First-principles data

formula; symmetry; case; functional; remark; result; measured
ordered Mg₀.₇₅Zn₀.₂₅MoO₄; C2; -; GGA-PBEsol; -; volume 10.8 Å³ per atom; -
V₄MoCr₃; Pmmm; Cr_Mo (q = 0) center, supercell size: 32 atoms, reference: pure elements; r²SCAN; -; defect formation energy 0.28 eV; -
Ga3SiCP3; Pm; -; GGA-PBEsol; -; bulk modulus 104 GPa; -
AmI2; P21/c; -; GGA-PBEsol; -; shortest distance between two atoms 3.179 Å; -
Ti3In; Pm-3m; (111) surface, 9.5 Å film; r²SCAN; -; surface energy 1.75 J/m²; -
(001) Au₅Cu₂ surface; C2/c; thickness t = 10.9 Å; r²SCAN; doubtful: the cells may differ in a second way, such as a distortion that only some of them made, so their differences needn't come from the stated change; work function 4.97 eV; -
Zr2MoCu; P4/mmm; (110) surface, 4.7 Å film; r²SCAN; -; surface energy 1.80 J/m²; -
Hf₃Zr₂TiN₆; P3̄m1; O_N center (site 2 of 3), site fraction 1/24; r²SCAN+D3(BJ); -; density of states within about 0.4 eV of the Fermi level 0.317 states/eV per atom; -
MnPd₄Al₅; P4/mmm; -; GGA-PBEsol; -; "density of states within about 0.2 eV of the Fermi level 0.447 states/eV per atom; spin polarisation near the Fermi level -31.81 %; shear modulus (Hill average) 63.61 GPa; Young's modulus (Hill average) 169.7 GPa; elastic constant C11 215.4 GPa; elastic constant C12 156.4 GPa"; -
rhombohedral BaBiO₃; R3̄; -; GW (G₀W₀@HSE06); -; "calculated widest gap near the Fermi level 1.034 eV; calculated gap between filled and empty levels 1.034 eV"; -
Cd3HgZn2Te6; P1; -; r²SCAN; -; "lattice constant a 4.521 Å; lattice constant b 9.064 Å; lattice constant c 10.15 Å"; -
CSn₂Pb; Pmn2₁; -; HSE; doubtful: it includes the strain energy of another functional's geometry; energy of formation 0.74 eV per atom; -
NbReS₂Te₂; Imm2; Te_S (q = 0) center (next to 1 Nb and 2 Re), supercell size: 36 atoms, reference: pure elements; HSE; doubtful: it includes the strain energy of another functional's geometry; defect formation energy 1.08 eV; -
Cu₂HfS₃; P2₁/m; -; MS2; doubtful: it includes the strain energy of another functional's geometry; energy of formation -0.87 eV per atom; -
(101̄0) RhAl₆Ge₂ surface; P6̄2m; thickness t = 11.6 Å; r²SCAN; -; work function 3.83 eV; -
Cd₃Hg₃S₅Te; P3m1; V_Cd (q = 0) center (site 2 of 3), supercell size: 36 atoms, reference: pure elements; SevenNet-l3i5 (machine-learned potential); -; defect formation energy 2.86 eV; -
Zr₃Ti₃NbN₇; Cm; C_N center (site 1 of 7), site fraction 1/21; HISS; -; density of states within about 0.4 eV of the Fermi level 0.302 states/eV per atom; -
Hf₂MnIr₂PtAl₂; P4̄m2; -; LDA; -; density of states within about 0.4 eV of the Fermi level 0.403 states/eV per atom; -
Zn₃Ta₂O₈; C2/c; Cu_Zn center (site 2 of 2), site fraction 1/6; GGA-PBEsol; -; substitution energy 2.55 eV; -
Hf₄NbN₄; I4/m; -; vdW-DF3-opt1; -; density of states within about 0.4 eV of the Fermi level 0.340 states/eV per atom; -
Sr₂OsO₆; P3̄; V_O (q = 0) center, 27-atom simulation cell; B1WC; -; "calculated widest gap near the Fermi level 0.901 eV; calculated gap between filled and empty levels 0.825 eV; net spin moment of the cell 1.998 μB; largest spin moment on one atom 0.565 μB"; -
Fe5Al; C2/m; Ni substituting for Fe (next to 8 Fe), 1 in 20; HSE; -; "density of states within about 0.4 eV of the Fermi level 0.322 states/eV per atom; spin polarisation near the Fermi level -25.48 %; net spin moment of the cell 54.08 μB; largest spin moment on one atom 3.107 μB"; -
ZrSnTe₄; P2/m; -; rVV10; doubtful; density of states within about 0.2 eV of the Fermi level 0.563 states/eV per atom; -
AuAg₄In; P1̄; -; GGA-PBEsol; -; density of states within about 0.4 eV of the Fermi level 0.290 states/eV per atom; -
Sr₂SbSnAs; P1̄; Sr_Sb (q = 0) center, supercell size: 30 atoms, reference: pure elements; BEEF-vdW; doubtful: it includes the strain energy of another functional's geometry; defect formation energy 1.14 eV; -
(101̄0) Sc₄Zn₃Si surface; R3̄m; thickness t = 4.0 Å; HSE; -; work function 3.48 eV; -
RbNdO2; R-3m; -; mBEEF; -; volume 18.8 Å³ per atom; volume = 18.70 Å³/atom (diffraction)
Ti₃GaO; Cmcm; -; GGA-PBEsol; -; volume 13.2 Å³ per atom; -
Zn2HfGeO6; R3; -; GGA-PBEsol; -; mean electron mass 0.31 electron masses; -
TaW₂MoGe₈; Pm; -; GGA-PBEsol; -; density of states within about 0.4 eV of the Fermi level 0.315 states/eV per atom; -
YPdBC; P4/nmm; (100) surface, 5.6 Å film; BEEF-vdW; -; calculated band gap 0.00 eV; -
CsKTl2Se4; I422; -; TASK; doubtful; mean electron mass 0.54 electron masses; -